Computed values

CsNbWO6 (P41) | BEEF-vdW | computed VBM–CBM gap: 3.24 eV [experiment: CsNbWO6 (alloy, Fd-3m): band gap 3.5 eV (diffuse reflectance)]
ThS (thorium monosulfide) (Fm-3m) | r²SCAN | formation enthalpy: -2.04 eV/atom [experiment: formation enthalpy -399.6 kJ/mol (cubic, 298 K)]
trirutile-type Al2TeO6 | an optimally tuned hybrid (PBE-based) | tuned short-range exact-exchange mixing parameter: 29.6 % | spread of the Wannier function used for tuning: 0.83 Å²
cubic potassium tantalate | r2SCAN, of the electrons alone, at long wavelengths | refractive index: 2.216 | birefringence Δn: 0.000 [experiment: refractive index 2.24 (cubic perovskite, at 633 nm, 298 K)]
Ba2BiBr (R-3m) | r2SCAN+rVV10 | net magnetic moment μ: 0.00 μB per atom
LuOs2Si2 (I4/mmm) | r²SCAN | average volume per atom: 16.3 Å³ per atom
CsAuSe (Cmcm) | r2SCAN+rVV10 | average volume per atom: 34.8 Å³ per atom [experiment: volume 35.34 Å³/atom (diffraction)]
HgGeTeO6 (P312) | r²SCAN | pressure coefficient of the highest zone-center phonon frequency: 4.51 cm⁻¹ per GPa | −∂ln ω/∂ln V of the highest-frequency phonon at Γ: 0.77 | pressure slope dν/dP of the highest-wavenumber Raman band: 4.51 cm⁻¹ per GPa | min. mode Gruneisen parameter at Γ (wavenumbers over 50 cm⁻¹): 0.05 | bulk modulus B under hydrostatic conditions: 120 GPa | maximum phonon frequency ω_max at the Gamma point (no NAC): 706 cm⁻¹
CsCl-type TiRu | r²SCAN | average volume per atom: 14.4 Å³ per atom [experiment: volume 14.42 Å³/atom (diffraction)]
LiReIr4Zn2 (P4/mmm) | the learned potential PET-MAD, at its own relaxed structure and not DFT's | volume V after geometry optimisation with a machine-learned force field: 13.32 Å³ per atom | MLIP formation energy (MLIP-relaxed structures): -0.123 eV/atom | energy relative to competing phases from a machine-learning potential at its own optimized geometries: 134 meV per atom
spinel Y2ZnSe4 | r²SCAN | ion-clamped dielectric constant: 6.80
SrMg2Hg (Cmcm) | r2SCAN, for the best-conducting or the mean polarisation | lowest plasmon energy for the most conductive or the average polarisation: 9.18 eV
LiCeBr4F (I-4) | r2SCAN+rVV10 | computed VBM–CBM gap: 1.13 eV
SrCu2SiSe4 (I222) | GGA-PBE | ρ: 4.79 g/cm^3 | E_hull (compound itself excluded from the hull): 33 meV per atom | cohesive energy per atom: 3.68 eV/atom
LaPO4 (lanthanum phosphate) (I41/a) | r²SCAN | bulk modulus B: 148 GPa [experiment: LaPO4 (P21/c): bulk modulus 117 GPa (polycrystal)]
KGeBrF2 (Cmcm) | r2SCAN+rVV10 | average volume per atom: 19.9 Å³ per atom
LiOH (P213) | HSE06 | computed VBM–CBM gap: 6.46 eV
Rb3Ca2Cl7 (I4/mmm) | r2SCAN+rVV10 | net magnetic moment μ: 0.00 μB per atom
Ca2Cu (Pnma) | r2SCAN+rVV10 | solar absorptance α_s (flat surface): 26 % | quasi-static Q_LSPR (−ε_1/ε_2) at 300 nm: 0.39 | ratio of the second-largest to the largest principal plasma energy: 0.98
RbNaF2 (P4/nmm) | r2SCAN+rVV10 | net magnetic moment μ: 0.00 μB per atom
Ir2TaGa (I4/mmm) | GGA-PBEsol | formation enthalpy: -0.58 eV/atom
CrTiO3 (Pna21) | r2SCAN+U | formation enthalpy: -2.73 eV/atom
Na2Sn2O3 (R32) | HSE06 | net magnetic moment μ: 0.00 μB per atom
Be2(BO3)(ClO2) (C2) | PBEsol, harmonic | lowest Γ-point optical phonon frequency (PBEsol, negative if imaginary): 81 cm⁻¹ | PBEsol wavenumber of the highest mode at q = 0 with no LO-TO correction: 1294 cm⁻¹ | lowest cell-doubling zone-boundary phonon frequency from PBEsol (imaginary frequencies given as negative): 38 cm⁻¹ | PBEsol frequency of the most unstable phonon mode (negative, or 0 if no mode is unstable): 0 cm⁻¹ | maximum phonon frequency (PBEsol): 1398 cm⁻¹ | ⟨ω_ph⟩ from PBEsol: 565 cm⁻¹